Calculated properties

We ran r2SCAN on Ru3RhSn8 (space group P422) and found that its average volume per atom is 19.6 Å3/atom. When Na₂GeBr₄ (space group Cmmm) is calculated with LDA, the average volume per atom is 26.9 Å3/atom. When Ti₄C₃ (space group R3m) is calculated with r2SCAN, the average volume per atom is 11.6 Å3/atom. When RuNi₂Al₃ (space group P4/mmm) is calculated with PBEsol, the average volume per atom is 12.3 Å3/atom. When Co₃PdSi₄ (space group R3) is calculated with GFN1-xTB (tight binding), the average volume per atom is 12.3 Å3/atom. When SrAuSn (space group P6₃/mmc) is calculated with MACE-MPA-0 (machine-learned potential), the average volume per atom is 28.4 Å3/atom. Experimentally, SrAuSn (Pnma) has a volume of 25.91 Å³/atom (diffraction). We ran PET-MAD-S 1.6 (machine-learned potential) on WRu3 (space group P4/mmm) and found that its average volume per atom is 14.2 Å3/atom. We ran PET-OMat-S (machine-learned potential) on Ca2NiPt3 (space group R-3m) and found that its average volume per atom is 18.0 Å3/atom. When In₃GaP₄ (space group P4̄3m) is calculated with PBEsol, the average volume per atom is 24.0 Å3/atom. When MgScPt (space group Cmcm) (-3% biaxial strain in the (001) plane) is calculated with HSE06, the average volume per atom is 18.1 Å3/atom. We ran HSE06 on LaAuCu4 (space group F-43m) and found that its average volume per atom is 16.2 Å3/atom. When Pd₂CdCu₃ (space group P4/mmm) is calculated with HSE06, the average volume per atom is 14.3 Å3/atom. We ran PET-OMat-S (machine-learned potential) on AlB2-type hafnium diboride (space group P6/mmm) and found that its average volume per atom is 10.0 Å3/atom. In experiments on it, the volume is 9.90 Å³/atom (diffraction). We ran PET-MAD-S 1.6 (machine-learned potential) on AlIn3N2PAs (space group P1) and found that its average volume per atom is 19.0 Å3/atom. When Pt₄AgTiCu₄ (space group Pmmm) (at 5 GPa) is calculated with PET-OMat-S (machine-learned potential), the average volume per atom is 14.0 Å3/atom. We ran GFN1-xTB (tight binding) on GaAl₃As₃Sb (space group P3m1) and found that its average volume per atom is 23.2 Å3/atom. We ran r2SCAN+rVV10 on CaTlSeBr (space group R3m) and found that its average volume per atom is 30.8 Å3/atom. We ran mBEEF on CaAuAs (space group I4₁md) and found that its average volume per atom is 23.0 Å3/atom. We ran r2SCAN+rVV10 on GeSn2S2Se4 (space group P3m1) and found that its average volume per atom is 24.1 Å3/atom. When In₂AlP₂As (space group Cm) (at 2 GPa) is calculated with r2SCAN, the average volume per atom is 24.1 Å3/atom. We ran PET-OMAD-S (machine-learned potential) on LiTiCu₄ (space group F4̄3m) and found that its average volume per atom is 12.8 Å3/atom. We ran LDA on SrIrPdGa₂ (space group I4̄m2) and found that its average volume per atom is 18.4 Å3/atom. When BaZnAl₃ (space group I4mm) is calculated with r2SCAN+SOC, the average volume per atom is 22.7 Å3/atom. When Ag₂HgGeS₄ (space group I4̄2m) (-1% biaxial strain in the (001) plane) is calculated with PET-OMAD-S (machine-learned potential), the average volume per atom is 22.3 Å3/atom. When rutile-type ruthenium oxide is calculated with r2SCAN, the average volume per atom is 10.4 Å3/atom. Measurements on RuO2 (P42/mnm) find a volume of 10.46 Å³/atom (diffraction). When InGaSSe (space group Cm) (-0.75% biaxial strain in the (001) plane) is calculated with rev-vdW-DF2, the average volume per atom is 23.7 Å3/atom. We ran r2SCAN on TaNbVSi6 (space group P2) and found that its average volume per atom is 13.9 Å3/atom. We ran mBEEF on TaNb₃C₂Sb₂ (space group P3m1) and found that its average volume per atom is 15.5 Å3/atom. When Ta₂VC₃ (space group P4/nmm) is calculated with r2SCAN, the average volume per atom is 10.5 Å3/atom. When Zr₄Fe₂Pt₂Bi₃Sb (space group C2) is calculated with r2SCAN, the average volume per atom is 21.1 Å3/atom. When IrAgCu₂ (space group P4/mmm) (at 5 GPa) is calculated with PBEsol, the average volume per atom is 13.1 Å3/atom. When IrRhAl₂ (space group Cmme) is calculated with PET-OMAD-S (machine-learned potential), the average volume per atom is 13.7 Å3/atom.